Simulation summary

At the HSE06 level, the (001) surface of Pb2SSe (P4/nmm) (12.3 Å film) shows a calculated direct gap Eg,dir of 1.565 eV. In experiments on bulk PbS0.5Se0.5 (alloy, Fm-3m), the band gap is 0.33 eV (300 K).